First-principles data

1. SrNi2As2O8 [R-3, no. 148], neutral antisite As on the Ni sublattice (As_Ni), 52-atom simulation cell: DFT (r2SCAN) calculated maximum gap around the Fermi energy 2.459 eV, calculated energy separation between the highest filled and lowest empty states 0.000 eV
2. sphalerite-type CdSe, substitutional Sb impurity at the Cd site (Sb_Cd), 1 out of 16: DFT-LDA calculated maximum gap around the Fermi energy 0.641 eV, calculated energy separation between the highest filled and lowest empty states 0.000 eV; vs expt.: undoped CdSe (sphalerite, F-43m): band gap = 1.7 eV (300 K, direct)
3. stannite Cu2HgSnSe4 [I-42m, no. 121]: r2SCAN0 calculated maximum gap around the Fermi energy 1.060 eV, calculated energy separation between the highest filled and lowest empty states 1.060 eV; vs expt.: band gap = 0.17 eV (stannite, 300 K, direct)
4. FrLiZnPo2 [I-4m2, no. 119], substitutional Bi impurity at the Po site (Bi_Po), 1 out of 10: CAM-B3LYP calculated maximum gap around the Fermi energy 3.170 eV, calculated energy separation between the highest filled and lowest empty states 3.170 eV, total magnetization of the cell 1 μB, largest on-site spin moment 0.355 μB
5. wolframite-type ScTaO4, substitutional Ru impurity at the Sc site (Ru_Sc), 1 out of 4: r2SCAN+rVV10 (remark: doubtful) calculated maximum gap around the Fermi energy 1.141 eV
6. At2Br, 2D form: DFT (PBEsol) calculated maximum gap around the Fermi energy 1.033 eV, calculated energy separation between the highest filled and lowest empty states 1.033 eV
7. Bi2SbGaTe6, substitutional S impurity at the Te site (S_Te) (site 5 of 6) in a sheet, 1 out of 12: hybrid DFT (HSE06) (remark: doubtful: the cells may differ in a second way, such as a distortion that only some of them made, so their differences needn't come from the stated change) calculated maximum gap around the Fermi energy 0.949 eV
8. Sn5S8Se2 [P-3m1], neutral S-on-Se antisite, 45-atom cell: HSE06+D3(BJ) calculated maximum gap around the Fermi energy 1.539 eV, calculated energy separation between the highest filled and lowest empty states 1.539 eV; vs expt.: undoped SnS1.6Se0.4 (alloy, P-3m1): band gap = 1.9 eV (300 K, piezoreflectance)
9. Bi4Si3O12 [I-43d, no. 220]: DFT-LDA calculated maximum gap around the Fermi energy 3.967 eV, calculated energy separation between the highest filled and lowest empty states 3.967 eV; vs expt.: optical gap = 4.35 eV (single crystal, transmission cut-off wavelength)
10. KMgTlSiTe4 [I222, no. 23], substitutional Ag impurity at the Mg site (Ag_Mg), 1 out of 4: B1WC calculated maximum gap around the Fermi energy 1.496 eV, total magnetization of the cell 1 μB, largest on-site spin moment 0.127 μB
11. CsFeF4 [P4/nmm, no. 129], substitutional Ra impurity at the Cs site (Ra_Cs) (site 2 of 2), 1 out of 4: revPBE0 (remark: not the ground state; doubtful: the cell's symmetry or starting geometry may have kept it from a lower structure) calculated maximum gap around the Fermi energy 2.796 eV, calculated energy separation between the highest filled and lowest empty states 0.000 eV
12. Ba2ThCu2S5 [C2/m, no. 12], neutral S vacancy defect (Vac_S) (site 3 of 3), 30-atom simulation cell: hybrid DFT (HSE06) calculated maximum gap around the Fermi energy 1.095 eV, calculated energy separation between the highest filled and lowest empty states 1.095 eV; vs expt.: undoped Ba2ThCu2S5 (C2/m): band gap = 1.86 eV (single crystal, single-crystal optical measurement)
13. Rb2InBiBr6 [R3], Ba substituting for Rb (site 1 of 2), 1 in 6: DFT-LDA (remark: doubtful: the moment doesn't fit the electron count, so bands are partly filled on this k-mesh) calculated maximum gap around the Fermi energy 1.322 eV, calculated energy separation between the highest filled and lowest empty states 0.000 eV
14. ordered Hg0.5Zn0.5S [I-42d, no. 122], substitutional Li impurity at the Zn site (Li_Zn), 1 out of 8: hybrid DFT (HSE06) calculated maximum gap around the Fermi energy 1.793 eV, calculated energy separation between the highest filled and lowest empty states 0.000 eV
15. La3MnGaSe7 [P63], neutral He interstitial, 24-atom cell: DFT (r2SCAN) (remark: not the ground state) calculated maximum gap around the Fermi energy 1.218 eV, calculated energy separation between the highest filled and lowest empty states 1.218 eV
16. ordered Cd0.75Zn0.25Se0.5Te0.5 [Amm2, no. 38]: hybrid DFT (HSE06) calculated maximum gap around the Fermi energy 1.316 eV, calculated energy separation between the highest filled and lowest empty states 1.316 eV
17. Na3Ca3AlAs4 [P6_3mc, no. 186], substitutional Se impurity at the As site (Se_As) (4-fold site), 1 out of 16: DFT-LDA calculated maximum gap around the Fermi energy 0.840 eV, calculated energy separation between the highest filled and lowest empty states 0.000 eV
18. ordered Ba0.75Ca0.25F2 [I4/mmm, no. 139], neutral antisite Ca on the Ba sublattice (Ca_Ba) (site 1 of 2), 24-atom simulation cell: DFT (r2SCAN) calculated maximum gap around the Fermi energy 6.702 eV, calculated energy separation between the highest filled and lowest empty states 6.702 eV
19. ordered In0.75Al0.25P0.75As0.25 [Pmm2, no. 25], neutral antisite P on the Al sublattice (P_Al), 32-atom simulation cell: DFT (r2SCAN) calculated maximum gap around the Fermi energy 0.382 eV, calculated energy separation between the highest filled and lowest empty states 0.382 eV
20. Na5CuO2Te [P4/mmm, no. 123], neutral interstitial Cu (Cu_i), 36-atom simulation cell: r2SCAN+D4 calculated maximum gap around the Fermi energy 1.282 eV, calculated energy separation between the highest filled and lowest empty states 0.256 eV
21. MgPb2Sn2Se5 [Imm2, no. 44], neutral antisite Se on the Pb sublattice (Se_Pb) (site 2 of 2), 30-atom simulation cell: hybrid DFT (HSE06) calculated maximum gap around the Fermi energy 0.734 eV, calculated energy separation between the highest filled and lowest empty states 0.734 eV
22. MgZn2S3 [P31m, no. 157]: DFT (PBEsol) calculated maximum gap around the Fermi energy 2.357 eV, calculated energy separation between the highest filled and lowest empty states 2.357 eV
23. Ga2Al4AsSb5 [Pmm2, no. 25], neutral Al vacancy defect (Vac_Al) (site 2 of 3), 24-atom simulation cell: hybrid DFT (HSE06) calculated maximum gap around the Fermi energy 0.323 eV, calculated energy separation between the highest filled and lowest empty states 0.000 eV
24. ordered PbS0.75Se0.25 [R-3m, no. 166]: DD-r2SCANH calculated maximum gap around the Fermi energy 0.924 eV, calculated energy separation between the highest filled and lowest empty states 0.924 eV
25. Rb4KI5 [Immm]: DD-r2SCANH calculated maximum gap around the Fermi energy 6.564 eV, calculated energy separation between the highest filled and lowest empty states 6.564 eV
26. MgCd5S2Te4 [P3m1, no. 156], substitutional P impurity at the Te site (P_Te) (site 3 of 4), 1 out of 12: DFT (r2SCAN) (remark: doubtful) calculated maximum gap around the Fermi energy 0.534 eV
27. Rb2Ag2GeS4 [C2/c, no. 15], substitutional As impurity at the S site (As_S) (site 2 of 2), 1 out of 16: HSE12 (remark: doubtful) calculated maximum gap around the Fermi energy 1.573 eV
28. InGa3P3Sb [Pmm2]: hybrid DFT (HSE06) calculated maximum gap around the Fermi energy 0.635 eV, calculated energy separation between the highest filled and lowest empty states 0.635 eV
29. FrCu3S2 [P-3m1], neutral S interstitial, 36-atom cell: HSEsol calculated maximum gap around the Fermi energy 1.907 eV, calculated energy separation between the highest filled and lowest empty states 0.742 eV
30. dreyerite (BiVO4), substitutional W impurity at the vanadium site (W_V), x_W = 25%: LDA+U calculated maximum gap around the Fermi energy 2.396 eV, calculated energy separation between the highest filled and lowest empty states 0.000 eV
31. ZrPt2S2Se4 [Cm, no. 8], substitutional Sb impurity at the S site (Sb_S) (next to 1 Pt and 2 Zr), x_Sb = 12.5%: HSE06+D3(BJ) (remark: doubtful: a hybrid seldom loses a moment, so this one has probably kept a false state from its start) calculated maximum gap around the Fermi energy 0.502 eV
32. Mg3CdSe4 [P-43m], Sb substituting for Se, 1 in 16: DD-r2SCANH (remark: doubtful) calculated maximum gap around the Fermi energy 1.579 eV